DFT results

Compound & Theory & Density [g cm⁻³] & avg. NN distance r_NN [Å] & Unit-cell parameter a [Å] & c-axis lattice parameter [Å] & Average nearest-neighbor distance at the 6-coordinate Zr site [Å] & experiment \\
\hline
WC-type zirconium monosulfide & PBEsol & 5.918 & 2.612 & 3.413 & 3.428 & 2.612 & a = 3.446, c = 3.445 Å (powder) \\